Simulation summary

compound & symmetry & case & functional & remark & result & observed \\
\hline
LiCuS & P63/mmc & +3% isotropic strain within the (0001) plane & PBE & - & volume 15.6 Å³/atom & - \\
Nb4BCS2 & P-3m1 & - & PBEsol & - & volume 13.5 Å³/atom & - \\
GdRu2 & Fd-3m & +1.2% isotropic strain within the (001) plane & LDA & - & density of states within about 0.2 eV of the Fermi energy 1.054 states/eV per atom; spin polarization ratio near the Fermi energy 17.75 %; largest atomic spin magnetic moment 6.786 μ_B; elastic strain energy 1.457 meV/atom; mean in-plane stress σ_∥ (positive = tensile) 1.154 GPa & - \\
RuNiAl2 & P4/mmm & - & PBEsol & - & elastic modulus C13 125.8 GPa; elastic modulus C33 336.1 GPa; elastic modulus C44 116.1 GPa & - \\
InGa3N2As2 & Amm2 & - & PET-OMat-S (machine-learned potential) & - & enthalpy of formation -0.05 eV per atom & - \\
Ru2Cu & P4/mmm & at the lattice parameters of Al2Cu & PBE & - & density of states within about 0.2 eV of the Fermi energy 1.753 states/eV per atom; mean carrier speed at the Fermi energy 3.270 10⁵ m/s; largest atomic spin magnetic moment 0.000 μ_B & - \\
gamma-trigermanium tetranitride & - & -0.75% isotropic strain within the (001) plane & PBE+D3(BJ) & - & volume 10.1 Å³/atom & - \\
ordered Ge0.75Sn0.25 & Cm & - & PBEsol & - & D_calc 5.433 g/cc; mean NN distance 2.518 Å; unit cell dimension a 18.22 Å; b lattice parameter 4.168 Å; cell length c 8.346 Å; β (conventional cell) 103.2 deg & - \\
low cristobalite (silicon(IV) oxide) & - & under +2.25% shear between [110] and [001] & PBEsol & - & mean NN distance 1.618 Å; shortest Si nearest-neighbour distance 1.616 Å; distance from silicon to the furthest atom in its first coordination sphere 1.622 Å & - \\
Cu2GaAlO4 & P-3m1 & -2% isotropic strain within the (0001) plane & MACE-MPA-0+D3(BJ) (machine-learned potential) & - & volume 10.2 Å³/atom & - \\
Pb3ZrHf2O9 & Cmmm & - & LAK & doubtful & reciprocal of the direction-averaged inverse hole effective mass 1.633 mₑ & - \\
Ho3Co8Sn4 & P63mc & - & PBE & - & enthalpy of formation -0.30 eV per atom & - \\
Ni3Cu3Sn2 & Pm & - & PET-OMat-S (machine-learned potential) & - & lowest ω_opt(Γ) (< 0 if imaginary) 86.29 cm-1 & - \\
CaSn3O4 & - & 2D sheet, biaxially strained in plane by +2% & HSE06@PBE & - & calculated band-gap energy 2.79 eV & - \\
LiSbO2 & Pmma & +3% isotropic strain within the (001) plane & HSE06@PBE & - & calculated direct band gap 2.925 eV & - \\
TiW & Cmmm & +3.6% uniaxial strain parallel to [001] & PBE & - & distance from titanium to the furthest atom in its first coordination sphere 2.803 Å; average strain perpendicular to the loading direction -1.026 % & - \\
TaTiC2 & P4/mmm & - & LDA & - & density of states within about 0.2 eV of the Fermi energy 0.290 states/eV per atom; mean carrier speed at the Fermi energy 6.860 10⁵ m/s & - \\
TiO2 & P6222 & - & PBEsol & - & calculated direct band gap 3.451 eV & TiO2 (anatase, I41/amd): smallest direct gap = 3.5 eV \\
PdFe & P4/mmm & - & PBEsol & - & density of states within about 0.2 eV of the Fermi energy 0.905 states/eV per atom; spin polarization ratio near the Fermi energy -24.36 %; largest atomic spin magnetic moment 2.794 μ_B & Fe0.5Pd0.5 (alloy, disordered fcc, Fm-3m): ordered moment = 3 μB (for Fe, approximate, neutron diffraction) \\
CdZnSSe & Pmm2 & - & r2SCAN & - & isotropic shear modulus μ (Hill approximation) 22.47 GPa; isotropic Young's modulus in the Voigt–Reuss–Hill (VRH) scheme 60.23 GPa; ν (Hill average) 0.341; polycrystalline longitudinal sound velocity 4.306 km s⁻¹; transverse sound velocity v_t of the polycrystalline aggregate 2.118 km s⁻¹ & - \\
bcc elemental sodium & - & pressure: 2 GPa & r2SCAN+D3(BJ) & - & density of states within about 0.2 eV of the Fermi energy 0.393 states/eV per atom; mean carrier speed at the Fermi energy 11.68 10⁵ m/s; free-carrier plasma energy averaged over all directions 6.746 eV; bulk resistivity × MFP, directional mean 12.26 10⁻¹⁶ Ω m² & Na (bcc, Im-3m) at ambient pressure: plasma energy = 5.71 eV (optical) \\
BaMnSb2 & I4/mmm & pressure: 4 GPa & PBEsol & - & largest atomic spin magnetic moment 3.474 μ_B & BaMnSb2 (I4/mmm): ordered moment = 3.95 μB (for Mn, at 4 K, by neutron diffraction, on a single crystal) \\
Ga3PAs2 & P3m1 & +0.75% biaxial strain in the (0001) plane & HSE06@PBE & doubtful: the k-mesh, or the interpolation on it, may be too coarse & calculated band-gap energy 1.19 eV & - \\
SnWS2Se2 & P-6m2 & - & rev-vdW-DF2 & - & volume 21.7 Å³/atom & - \\
FeBr2 (iron dibromide) & - & 2D sheet, biaxially strained in plane by +3% & RPBE & - & net magnetic moment μ 1.33 μB per atom & - \\
SC16 aluminium arsenide & - & - & LAK & - & reciprocal of the direction-averaged inverse hole effective mass 0.230 mₑ & - \\
WReS3Se & P3m1 & - & r2SCAN+D3(BJ)-ATM & - & density of states within about 0.4 eV of the Fermi energy 0.378 states/eV per atom; spin polarization ratio near the Fermi energy 29.89 %; largest atomic spin magnetic moment 0.497 μ_B & - \\
NbW2Ge3Si3 & I4mm & -2% isotropic strain within the (100) plane & r2SCAN & - & cell length c 23.86 Å; D_calc 9.882 g/cc; mean NN distance 2.619 Å; shortest W nearest-neighbour distance 2.609 Å; distance from tungsten to the furthest atom in its first coordination sphere 2.693 Å; lattice strain Δd/d_0 of the (100) planes 1.575 % & - \\
ordered Hf0.5Zr0.5O2 & I41/a & - & HSE06@PBE & - & calculated direct band gap 6.306 eV & - \\
ordered Ge1.5Si0.5C & P3m1 & pressure: 3 GPa & rVV10 & - & density of states within about 0.2 eV of the Fermi energy 0.313 states/eV per atom & - \\
ordered Al0.75Ga0.25S & I422 & pressure: 3 GPa & r2SCAN & - & calculated band-gap energy 0.00 eV & - \\
wurtzite ZnTe & P63mc & - & Stillinger-Weber (force field) & - & volume 28.4 Å³/atom & volume = 27.59 Å³/atom (diffraction) \\